Simulation summary

- 2H-tungsten diselenide [P6<sub>3</sub>/mmc, hexagonal], (0001) biaxial strain, ε = +1.5%: r²SCAN theoretical bandgap 1.06 eV [experiment: WSe2 (P63/mmc): band gap = 1.2 eV (n-type)]
- PbSe (lead selenide) [Cmcm, orthorhombic]: GFN1-xTB (tight binding) (remark: doubtful: it relaxed to a cell whose proportions differ from the given one's by over 8%) V/N 25.9 Å³/atom [experiment: PbSe (Fm-3m): volume = 28.45 Å³/atom (120 K, diffraction)]
- InNaO<sub>6</sub>Si<sub>2</sub> [C2/c, monoclinic]: GGA-PBEsol V/N 11.8 Å³/atom [experiment: volume = 11.59 Å³/atom (diffraction)]
- Fe<sub>2</sub>LaO<sub>6</sub>Sr [P4/mmm, tetragonal], non-spin-polarized: LDA (remark: doubtful: it includes the strain energy of another functional's geometry) total energy with respect to the ferromagnetically initialised solution 508.2 meV per Fe atom
- LiAlS<sub>2</sub> (lithium aluminum disulfide) [P3m1, trigonal], (0001) biaxial strain, ε = +1.5%: WC lowest ω<sub>opt</sub>(Γ) (< 0 if imaginary) 84.33 cm-1
- SnPtS4 [P2/m], -0.75% biaxial strain in the (001) plane: PBE+D3(BJ) theoretical bandgap 0.69 eV
- KNbO<sub>3</sub> (potassium niobate) [Pm-3m, cubic], in the unit cell of RbNbO<sub>3</sub>: vdW-DF-C09 (remark: doubtful) m<sub>h</sub>* (harmonic average over directions) 1.458 m_0
- CuHfP<sub>3</sub>Ti [Pmm2, orthorhombic]: GGA-PBEsol density 7.080 g/cm^3, ⟨d<sub>NN</sub>⟩ 2.506 Å, unit-cell parameter a 3.411 Å, unit cell dimension b 3.466 Å, length of lattice vector c 7.594 Å, mean distance between the P site and its first-shell neighbors 2.559 Å
- AlRu<sub>2</sub>Ti [P4/mmm, tetragonal], under uniaxial strain of +3% in the [001] direction: SevenNet-0 (machine-learned potential) lowest ω<sub>opt</sub>(Γ) (< 0 if imaginary) 109.0 cm-1
- CdI<sub>2</sub> (cadmium iodide), isolated sheet: rSCAN theoretical lowest direct band-gap energy E<sub>dir</sub> 3.099 eV
- ordered Cd<sub>0.5</sub>Zn<sub>0.5</sub>S<sub>0.5</sub>Se<sub>0.5</sub> [P3m1, trigonal]: HSE06 theoretical bandgap 1.72 eV [experiment: Cd0.5Zn0.5S0.5Se0.5 (wurtzite, P63mc): band gap = 2.45 eV (film, 300 K, optical transmission)]
- ordered AlP<sub>0.5</sub>Sb<sub>0.5</sub> [P-4m2, tetragonal]: GW (G0W0@PBE) theoretical lowest direct band-gap energy E<sub>dir</sub> 1.287 eV
- Be<sub>12</sub>Ta [I4/mmm, tetragonal], (100) biaxial strain, ε = +1.5%: GGA-PBEsol length of lattice vector c 4.262 Å, density 4.165 g/cm^3, ⟨d<sub>NN</sub>⟩ 2.183 Å, distance from tantalum to the closest atom in its first coordination shell 2.561 Å, distance from Ta to its farthest first-shell neighbor 2.810 Å, lattice strain Δd/d<sub>0</sub> of the (100) planes -0.215 % [experiment: unstrained Be12Ta (I4/mmm): density = 4.18 g/cm³ (X-ray density); unstrained Be12Ta (ThMn12 type, I4/mmm): a = 7.334, c = 4.267 Å]
- Zn4GeSi3N8 [P-4], +1.6% biaxial strain in the (110) plane: r²SCAN (remark: doubtful) m<sub>h</sub>* (harmonic average over directions) 1.406 m_0
- Cu2Mn2AsSb [P4mm], +1.2% uniaxial strain along [001]: GGA-PBEsol (remark: not the ground state) average lateral strain -0.626 %
- Co<sub>3</sub>Ge<sub>2</sub>SiTi<sub>3</sub> [P-62m, hexagonal], (0001) biaxial strain, ε = -1.5%: MACE-MPA-0 (machine-learned potential) total energy per atom referenced to zero strain 2.938 meV/atom, average in-plane stress (σ<sub>xx</sub> + σ<sub>yy</sub>)/2 (tensile > 0) -2.525 GPa